DFT results

HfPtSi2 (Pmc21), -3.6% biaxial strain in the (010) plane
functional: PET-OMat-S (machine-learned potential)
V/N: 16 Å³ per atom

hexagonal PdCeMg (P-62m, #189)
functional: PET-OMat-S (machine-learned potential)
V/N: 23 Å³ per atom
observed: volume 23.25 Å³/atom (diffraction)

monoclinic Ni2Ir2SiGe3 (Pm, #6), P = 4 GPa
functional: PET-OMat-S (machine-learned potential)
V/N: 14 Å³ per atom

trigonal HgCdAsCl (P3m1, #156)
functional: MACE-MPA-0 (machine-learned potential)
V/N: 31 Å³ per atom

TaWN2 (Cm), -1.6% biaxial strain in the (001) plane
functional: PBEsol
V/N: 12 Å³ per atom

GaAlAsSb (R3m), +0.8% biaxial strain in the (0001) plane
functional: PBE
V/N: 27 Å³ per atom

anti-K2NiF4-type Ba4As2O
functional: PBEsol
V/N: 32 Å³ per atom

orthorhombic WNb2RuC4 (Pmm2, #25)
functional: PBEsol
V/N: 11 Å³ per atom

cubic Cr3Ge (Pm-3m, #221), (111) plane strained biaxially by -0.75%
functional: MACE-MPA-0 (machine-learned potential)
V/N: 12 Å³ per atom

brookite (TiO2), (010) plane strained biaxially by -0.8%
functional: GFN1-xTB (tight binding)
V/N: 10 Å³ per atom
observed: unstrained TiO2 (Pbca): volume 10.72 Å³/atom (diffraction)

Mo2S3Se (R3m), -3% biaxial strain in the (0001) plane
functional: PBE+D3(BJ)
V/N: 17 Å³ per atom

Hf3Nb4 (Fmm2)
functional: PET-OMat-S (machine-learned potential)
V/N: 20 Å³ per atom

rhombohedral PbMgSSe (R3m, #160)
functional: PBEsol
V/N: 23 Å³ per atom

monoclinic Mo3W (P2/m, #10)
functional: PBE
V/N: 16 Å³ per atom

monoclinic WNbAs2P2 (Cm, #8), uniaxial [001] strain of +1.5%
functional: PET-OMat-S (machine-learned potential)
V/N: 17 Å³ per atom

tetragonal MoFeBa2Se6 (I4/m, #87), P = 1.5 GPa
functional: PBEsol
remark: doubtful
V/N: 24 Å³ per atom

cubic ScBe2 (Fd-3m, #227), P = 9 GPa
functional: r2SCAN
V/N: 12 Å³ per atom

cubic Laves phase Ni2La
functional: PET-OMat-S (machine-learned potential)
V/N: 16 Å³ per atom
observed: volume 16.56 Å³/atom (diffraction)

monoclinic Ti2SiGe (C2/m, #12), (001) plane strained biaxially by +1%
functional: PET-MAD-S 1.6 (machine-learned potential)
V/N: 15 Å³ per atom

bcc Ag
functional: r2SCAN
V/N: 17 Å³ per atom
observed: Ag (Fm-3m): volume 16.87 Å³/atom (diffraction)

monoclinic Ge2Sc2Se2Te3 (Cm, #8)
functional: PBEsol
V/N: 26 Å³ per atom

PbAlGeH (P3m1)
functional: PET-MAD-S 1.6 (machine-learned potential)
remark: doubtful: it relaxed to a cell whose proportions differ from the given one's by over 8%
V/N: 20 Å³ per atom

Ni3Au3Sn2 (R-3m), +1% biaxial strain in the (10-10) plane
functional: MACE-MPA-0 (machine-learned potential)
V/N: 17 Å³ per atom

cubic SnInSc (F-43m, #216)
functional: r2SCAN
V/N: 27 Å³ per atom